DFT results

TaWC2 (R-3m, rhombohedral); GGA-PBE; density of states at the Fermi level: 0.367 states/eV per atom; mean Fermi velocity: 7.727 10⁵ m/s
Sc2Ga2As3N (I4/mmm, tetragonal); r²SCAN; density of states within about 0.2 eV of the Fermi level: 0.159 states/eV per atom
Ta3WMo2 (Amm2, orthorhombic), -0.75% uniaxial strain parallel to [010]; r²SCAN; longest distance from W to its first shell of neighbours: 2.815 Å; mean transverse strain: 0.245 %
Sr2HfMnO6 (P4/mmm, tetragonal); CHGNet 0.3.0 (machine-learned potential) (remark: not the ground state); lowest optical phonon at the zone centre (negative if imaginary): -51.35 cm⁻¹
CoNi5Al6 (P2/m, monoclinic), (001) plane strained biaxially by -1.6%; GGA-PBE; volume: 11.9 Å³ per atom
iridium monosilicide (Pm-3m, cubic), under an applied pressure of 1.5 GPa; MACE-MPA-0 (machine-learned potential) (remark: without LO-TO splitting); highest zone-center phonon: 103 cm⁻¹
Ce3Sn (Pm-3m); GGA-PBEsol; volume: 25.7 Å³ per atom; vs experiment: volume 29.90 Å³/atom (diffraction)
WMo3S3Se5 (P3m1, trigonal), (0001) plane strained biaxially by +2.4%; PET-OMAD-S+D3(BJ) (machine-learned potential); energy relative to the unstrained cell: 16.15 meV/atom; mean in-plane stress, positive in tension: 5.796 GPa
CuGaAsBr (I212121, orthorhombic), +3.38% [100]/[010] shear strain; HSE; calculated smallest direct gap: 1.089 eV
WMo3Te8 (Imm2, orthorhombic); rev-vdW-DF2; formation energy: -0.21 eV per atom
germanium nitride (I-43d, cubic), +1.2% uniaxial strain parallel to [110]; GGA-PBEsol; electron effective mass: 0.21 electron masses
MnNiGeO4 (Imma, orthorhombic); r²SCAN; largest spin moment on one atom: 4.510 μB
IrCuSbAs (P3m1); r²SCAN; density of states within about 0.2 eV of the Fermi level: 0.626 states/eV per atom; mean Fermi velocity: 5.339 10⁵ m/s
Na14Mn2O9 (P-3, trigonal); PBE+U; largest spin moment on one atom: 4.510 μB
K3PBr6 (Fm-3m, cubic); SevenNet-0 (machine-learned potential); elastic constant C11: 27.01 GPa; elastic constant C12: 6.92 GPa; elastic constant C44: -7.55 GPa
Li2GaAlGe2 (Ima2, orthorhombic); GGA-PBE; formation energy: -0.27 eV per atom
Tl2As2TiS6 (P-3, trigonal); PET-MAD-S 1.6 (machine-learned potential); bulk modulus: 31 GPa
Ga4TeSe2S (P3m1, trigonal), +0.5% uniaxial strain parallel to [11-20]; PBE+D3(BJ); lattice constant a: 3.818 Å; lattice constant c: 15.97 Å; density: 4.898 g/cm³; mean distance to the nearest neighbour: 2.472 Å; shortest distance from Ga to its first shell of neighbours: 2.418 Å; longest distance from Ga to its first shell of neighbours: 2.613 Å
CaSc2ZrO6 (R32); GGA-PBEsol; calculated smallest direct gap: 3.132 eV
CsCl-type RbI (Pm-3m), +1% biaxial strain in the (001) plane; GW (G₀W₀@PBE); calculated smallest direct gap: 5.736 eV; vs experiment: unstrained RbI (Fm-3m): band gap 6.24 eV (from Wannier series limit, n=1 and 2 lines, optical exciton series)
Cs2FeCdSi6N6 (Fm-3m, cubic); GGA-PBE (remark: doubtful); formation energy: 0.39 eV per atom
calcium metaniobate (P42/mnm, tetragonal); PET-OMAD-S (machine-learned potential); volume: 12.5 Å³ per atom; vs experiment: CaNb2O6 (Pbcn): volume 12.41 Å³/atom (diffraction)
RuVO4 (P21/c), on the lattice of RuNbO4; GGA-PBEsol; mean distance to the nearest neighbour: 2.002 Å; mean distance from the V site to its 6 nearest neighbours: 2.000 Å
NbS2Cl2 (C2/m, monoclinic), uniaxial [100] strain of -2.4%, laterally clamped; r²SCAN+D3(BJ); hole mass (harmonic mean over directions): 2.322 m_e; energy relative to the unstrained cell: 3.816 meV/atom; uniaxial stress, positive in tension: -2.198 GPa
HfTiB4 (P6/mmm, hexagonal), uniaxial [0001] strain of +3.6%, laterally clamped; LAK; calculated band gap: 0.00 eV
Co3PbC (Pm-3m, cubic); GGA-PBE; density: 11.08 g/cm³; mean distance to the nearest neighbour: 2.112 Å; lattice constant a: 3.901 Å; mean distance from the Pb site to its 12 nearest neighbours: 2.758 Å
indium monoselenide, 2D slab; GGA-PBE; lattice constant a: 4.069 Å; mean distance to the nearest neighbour: 2.675 Å; height between the outermost atoms: 5.375 Å
In3Al2GaSe4Te2, 2D slab; PBE+D4; electron affinity: 4.00 eV
T′-lanthanum cuprate (I4/mmm, tetragonal), +1.2% uniaxial strain parallel to [110]; GGA-PBEsol (remark: doubtful); mean transverse strain: -0.292 %
rock-salt chromium nitride; GGA-PBEsol (remark: not the ground state; without LO-TO splitting); highest zone-center phonon: 275 cm⁻¹; vs experiment: CrN (Fm-3m): highest zone-centre phonon 403 cm⁻¹ (film, 300 K, far-infrared ellipsometry)
CdSiBi2 (P3m1, trigonal); PET-MAD-S 1.6 (machine-learned potential); formation energy: 0.27 eV per atom
W2Se3Te (Pmn21, orthorhombic); r²SCAN+rVV10 (remark: doubtful: it includes the strain energy of another functional's geometry); formation energy: -0.45 eV per atom